Simulation summary

| crystal | symmetry | case | method | remark | result | observed |
|---|---|---|---|---|---|---|
| TiAu2 | I4/mmm | - | PW91 | - | DOS within ~0.2 eV of EF 0.565 states/eV per atom; average Fermi velocity 2.274 10⁵ m/s; spin polarization around the Fermi energy 40.43 %; largest on-site spin moment 0.277 Bohr magnetons | - |
| ordered Ta0.5Nb0.5 | - | (010)-oriented film, about 14 Å thick ({110} on the underlying cubic axes), with V for the outermost Nb | GGA-PBE | - | DOS within ~0.2 eV of EF 1.488 states/eV per atom | - |
| CdZnSiO4 | I2_12_12_1 | neutral Cd on the Si site, 28-atom cell | GGA-PBEsol | - | cell spin magnetic moment 1.999 Bohr magnetons; largest on-site spin moment 0.378 Bohr magnetons | - |
| ordered SrSe0.5S0.5 | P4/mmm | - | GGA-PBE | - | calculated density 4.016 g cm⁻³; mean nearest-neighbour (NN) spacing 3.093 Å; average bond length from S to its 6 closest atoms 3.093 Å; average bond length from Se to its 6 closest atoms 3.093 Å | - |
| RuCoNi | P2_1/m | (010) face, 6.4 Å film | MACE-MPA-0 (machine-learned potential) | - | surface formation energy 2.52 J/m^2 | - |
| LiGdSe2 | R-3m | (11-20) face, 4.1 Å film | GGA-PBEsol | - | ionization potential 5.43 eV | - |
| GdFe3 | R-3m | - | PBEsol+U | - | calculated energy gap 0.00 eV | - |
| TiNbMn2Fe2 | Cmc2_1 | - | PET-OMat-S (machine-learned potential) | - | bulk modulus 160 GPa | - |
| platinum(II) sulfide (PtS) | - | (101)-oriented film, about 9 Å thick, with Te for the outermost S | GGA-PBEsol | - | E_vac − EF 4.76 eV | - |
| Nowotny–Juza lithium zinc phosphide | - | - | DFT-LDA | - | cell volume per atom 14.7 Å³/atom | volume 16.08 Å³/atom (diffraction) |
| Al3InPAs3 | Pm | - | GGA-PBEsol | - | lattice parameter a 6.647 Å; lattice constant b 4.031 Å; length of lattice vector c 6.983 Å | - |
| MgAg2Al | Fm-3m | Au atom occupying an Ag lattice site, 1 in 16 | PET-OMat-S (machine-learned potential) | - | substitution energy -0.72 eV | - |
| NbSSe | - | Ta atom occupying a Nb lattice site in a sheet, under +1% of biaxial strain in its plane, 25% Ta | GGA-PBE | doubtful | E_vac − EF 5.66 eV | - |
| NaLiO | F-43m | - | GGA-PBEsol | doubtful: the cell and its end members may not have kept one structure | energy of mixing ΔE_mix (reference states: Na2O and Li2O, both in space group Fm-3m) 139.4 meV per atom | - |
| 6R-tantalum disulfide | - | neutral S vacancy (site 1 of 4), 24-atom cell, Ta-rich | rVV10 | - | defect formation energy 1.70 eV | - |
| Hf2V2CN3 | C2/m | (010) surface, 6.1 Å film | PET-MAD-S 1.6 (machine-learned potential) | - | surface formation energy 2.74 J/m^2 | - |
| CuNi7 | Fm-3m | Zn atom occupying a Ni lattice site (next to 12 Ni), 1 in 28 | GGA-PBEsol | - | lattice parameter a 6.960 Å; mean dopant-site bond length (CN = 12) 2.484 Å; relative variation of the volume per atom 0.620 % | - |
| KPt2Se3 | R-3m | neutral K vacancy, 24-atom cell, from the pure elements | r²SCAN | - | defect formation energy 3.17 eV | - |
| Ge2Si | C2/c | (001) surface, 9.7 Å film, hydrogen-capped | HSE06@PBE | - | calculated energy gap 1.59 eV | - |
| TiGeO4 | I4_1/a | (001) face, 7.7 Å film | LDA+U | doubtful: it includes the strain energy of another functional's geometry | surface formation energy 0.95 J/m^2 | - |
| MgScPtSi | P6_3mc | (10-10) face, 11.2 Å film | GGA-PBEsol | - | DOS within ~0.2 eV of EF 0.377 states/eV per atom | - |
| ordered W0.5Mo0.5Si2 | C2/m | - | DFT-LDA | without LO-TO splitting | highest optical phonon frequency at Γ 441 cm⁻¹ | - |
| ordered In0.5Al0.5P0.5Sb0.5 | R3m | neutral P vacancy, 28-atom cell | r²SCAN | - | calculated electronic gap between occupied and empty levels 0.000 eV | - |
| MoReS4 | Cm | sheet, 2 layers | PBE+D3(BJ) | - | mean nearest-neighbour (NN) spacing 2.386 Å; thickness between the outermost atoms 9.323 Å; average interlayer spacing 6.029 Å | - |
| RhCo4 | I4/m | (110) face, 7.9 Å film | GGA-PBEsol | - | calculated energy gap 0.00 eV | - |
| ordered LiTa0.5Nb0.5O3 | R-3 | (11-20) face, 7.8 Å film | WC | - | ionization potential 6.87 eV | - |
| Ga2S3 | R-3c | (11-20) surface, 12.4 Å film | HSE06@PBE | - | electron affinity 5.05 eV | - |
| ordered InSb0.25P0.75 | P-43m | Si atom occupying a Sb lattice site, 1 in 4 | r²SCAN | - | calculated maximum gap around the Fermi energy 0.448 eV; calculated electronic gap between occupied and empty levels 0.000 eV | - |
| SbNi2AlO6 | R3 | Zn atom occupying an Al lattice site, 1 in 4 | GGA-PBE | - | lattice parameter a 5.110 Å; length of lattice vector c 13.74 Å; mean dopant-site bond length (CN = 6) 2.113 Å; relative variation of the volume per atom 1.131 % | - |
| cadmium sulfide (CdS) | - | (11-20)-oriented film, about 8 Å thick, with Te for the outermost S | DFT-LDA | - | ionization potential 5.82 eV | - |
| TiTa2MoSi8 | Pmm2 | - | WC | - | DOS within ~0.4 eV of EF 0.452 states/eV per atom | - |
| GaAlNP | P3m1 | (11-20) face, 7.0 Å film | HSEsol | - | calculated energy gap 2.10 eV | - |